Mg13HgSi7 (R3, rhombohedral), temperature: 300; Boltzmann equation in PET-MAD, on a structure that the potential relaxed and DFT didn't; mean LTC at 300 K (phonon Boltzmann equation, machine-learned force field) 1.95 W/(m·K); κ_ph at 300 K along the most thermally conductive direction, from the BTE using a machine learning potential (MLP) 2.31 W/(m·K); phonon thermal conductivity κ_ph in the direction where it is lowest, from the Boltzmann equation with an ML potential at 300 K 1.78 W/(m·K); κ_L anisotropy (max/min) at 300 K from the phonon BTE with an ML potential 1.30; isotopically pure mean κ_L at 300 K (MLIP, BTE) 2.00 W/(m·K); mean relative phonon linewidth at 300 K (BTE, machine-learning potential) 2.10 %
Nb2In11S4 (P-3m1, trigonal), spin-orbit: if heavy; r2SCAN; ρ_ph(300 K) along the best-conducting direction (r2SCAN, SOC-corrected where applicable) 27.80 uOhm cm; ρ_max/ρ_min over directions (r2SCAN, SOC-corrected where applicable) 15.29; phonon-limited resistivity at 77 K from the Ziman formula (r2SCAN, including any spin-orbit correction) 8.90 uOhm cm; temperature coefficient of the phonon-limited resistivity at 300 K (r2SCAN, with any spin-orbit correction) 0.345 % per K; Drude momentum relaxation time of electrons at 300 K in r2SCAN, with any spin-orbit coupling correction included 4.3 fs; plasma frequency (r2SCAN, with any SOC correction) 5.32 eV
Na4Cu2GeSbS2 (I4/mmm, tetragonal); vdW-DF3-opt2; mass per unit volume 3.99 g/cc; energy relative to competing phases 329 meV/atom; density of states at the Fermi level 0.22 per eV per atom
α-GeTe; HSE06; calculated electronic band gap 0.77 eV [experiment: optical gap = 0.8 eV (crystalline, approximate absorption edge, probably Burstein-shifted above the true gap)]
MnTiO4 (Pmc21); r2SCAN+U; maximum local magnetic moment 2.66 Bohr magnetons; μ_0M 0.54 T; energy of the lowest non-ferromagnetic order relative to the ferromagnetic state 1.5 meV per magnetic atom
K2CuVSe2S2 (C2/c); r2SCAN; net magnetization 0.00 μB per atom
Nd2Zn6SnGe2 (Amm2, orthorhombic); r2SCAN; modulus of rigidity (G) 50 GPa; Young's modulus 124 GPa
Mg2WO5 (Cmcm, orthorhombic); HSEsol; E_form -2.54 eV atom⁻¹
Tl5AlO4 (P2_1/c, monoclinic); r2SCAN; K_0 18 GPa
Li3Pd4Be16Al (R3m, rhombohedral); phonons alone in r2SCAN, at 300 K; electronic mean free path ℓ at T = 300 K from r²SCAN, with any spin–orbit coupling correction included 12.0 nm; phonon contribution to the electrical resistivity at 300 K 26.13 uOhm cm
Li5RhN4 (P4/m, tetragonal); isotropic Eliashberg theory in PBEsol; isotropic Migdal–Eliashberg critical temperature 3.3 K
TiNiCu3 (Cm, monoclinic); r2SCAN; E_form -0.18 eV atom⁻¹
γ-Bi2WO6; r2SCAN; E_form -1.84 eV atom⁻¹ [experiment: formation enthalpy = -1441 kJ/mol (oxide-melt solution calorimetry)]
YGaGe (Cmcm, orthorhombic); r2SCAN; mean atomic volume 20.5 Å³ per atom
CoGa4 (10-10) surface (R-3m, rhombohedral), spin polarisation off; r2SCAN (remark: perhaps lowered by a distortion); surface formation energy 0.99 J/m²
YbHfCo4 (F-43m, cubic); r2SCAN; mass per unit volume 11.50 g/cc; energy relative to competing phases 52 meV/atom; cohesive energy 4.67 eV atom⁻¹; density of states at the Fermi level 1.12 per eV per atom
BaPtH3 (C2/c, monoclinic); r2SCAN+rVV10; pressure derivative of the average refractive index (dn/dP) 35.42 10⁻³ per GPa; max. stress optical coefficient (SOC) 85.5 per TPa; max. AOFM for longitudinal acoustic waves 126.98 10⁻¹⁵ s³/kg; Brillouin figure (n⁷p²/ρv)_max 1955.2 10⁻⁹ m² s/kg
delafossite CuAlO2 (R-3m); r2SCAN+U; mass per unit volume 5.12 g/cc; energy relative to competing phases -43 meV/atom [experiment: density = 5.06 g/cm³ (delafossite)]
Ca3YSe3I (Pm-3m, cubic); r2SCAN+rVV10, for the best-conducting or the mean polarisation; energy of the first plasmon for the polarisation of highest conductivity or averaged over polarisations 1.99 eV
Cu2V2O7 (P-1, triclinic); r2SCAN+U; net magnetization 0.00 μB per atom
Be2B2O5 (Imm2, orthorhombic); r2SCAN; E_form -2.65 eV atom⁻¹
Ta2CuZn3 (11-20) surface (P6_3/mmc, hexagonal); r2SCAN; surface formation energy 2.14 J/m²
In4As3Te (111) surface (I-42m, tetragonal); r2SCAN+rVV10; surface formation energy 0.46 J/m²
KMg3GeAs (P4/nmm, tetragonal), temperature: 300; r2SCAN; lattice thermal conductivity along the c axis at 300 K (BTE, r2SCAN) 1.52 W/(m·K)